Computed values

## PbCdBa (P63/mmc, no. 194)
r2SCAN results
B0: 31 GPa

## WCrCl6 (R-3, no. 148)
r2SCAN+U results
E_form: -1.14 eV per atom

## GaInN2 (I-42d, no. 122)
r2SCAN results
net magnetic moment μ: 0.00 μ_B/atom

## Ni3Sc2Si6 (Cmmm, no. 65)
PBE results
cell volume per atom: 14.5 Å³ per atom

## YTl5S4 (P2/m, no. 10)
HSE06 results
theoretical band gap: 0.98 eV

## AlRuO4 (P-421m)
r2SCAN results
net magnetic moment μ: 0.00 μ_B/atom

## V2NaO5 (C2/m, no. 12)
r2SCAN+U results
cell volume per atom: 11.8 Å³ per atom
measured: V2NaO5 (Pmmn): volume = 12.25 Å³/atom (295 K, diffraction)

## BiNa2KF6 (Pmn21, no. 31)
r2SCAN+rVV10 results
cell volume per atom: 13.4 Å³ per atom

## AuKS2 (P2/c, no. 13)
HSEsol results
cell volume per atom: 30.5 Å³ per atom

## P8Cl (C2/m, no. 12)
r2SCAN+rVV10 results
net magnetic moment μ: 0.00 μ_B/atom

## Sr2CuO2F2 (I4/mmm)
r2SCAN+rVV10 results
theoretical minimum vertical gap between the valence and conduction bands: 1.15 eV

## Hg2LiCsBr6 (P-1, no. 2)
r2SCAN+rVV10 results
cell volume per atom: 30.2 Å³ per atom

## Ni2Si (Pnma)
r2SCAN results
charge-current spin polarization Pj (majority spin positive): 0.0 %

## orthorhombic Bi2Se3 (Pnma)
r2SCAN+D3 results
mass density: 7.65 g cm⁻³
energy relative to competing phases: 11 meV/atom
measured: Bi2Se3 (paraguanajuatite, R-3m): density = 7.704 g/cm³ (X-ray density from synthetic cell, X-ray cell)

## Hg2Ag6Na4S7 (Fmm2, no. 42)
r2SCAN results
net magnetic moment μ: 0.00 μ_B/atom

## As2O3 (P321)
r2SCAN+D4 results
net magnetic moment μ: 0.00 μ_B/atom

## Y2ICl2 (C2/m)
HSE06 results
theoretical band gap: 1.11 eV

## Cu2CsBr3 (Cmcm, no. 63)
r2SCAN+rVV10 results
cell volume per atom: 27.9 Å³ per atom
measured: volume = 29.52 Å³/atom (diffraction)

## CrNaCl3 (Pnma, no. 62)
r2SCAN+rVV10 results
mass density: 2.86 g cm⁻³
energy relative to competing phases: 13 meV/atom
crystal binding energy relative to isolated atoms: 3.48 eV per atom

## MgCd2S3 (Imm2)
r2SCAN+rVV10 results
mass density: 3.96 g cm⁻³
energy relative to competing phases: 21 meV/atom
crystal binding energy relative to isolated atoms: 3.35 eV per atom

## TaCrAlO6 (P42nm, no. 102)
r2SCAN+U results
cell volume per atom: 10.0 Å³ per atom

## WCoB (P-62m), no spin
r2SCAN results
mass density: 13.83 g cm⁻³
crystal binding energy relative to isolated atoms: 6.56 eV per atom
Fermi-level density of states: 0.65 per eV per atom
measured: WCoB (Pnma): density = 13.69 g/cm³

## Cu4NaSe4 (P63/mmc, no. 194)
r2SCAN results
cell volume per atom: 19.6 Å³ per atom

## zinc phosphorus triselenide (R-3, no. 148)
r2SCAN+D4 results
mass density: 4.83 g cm⁻³
energy relative to competing phases: -9 meV/atom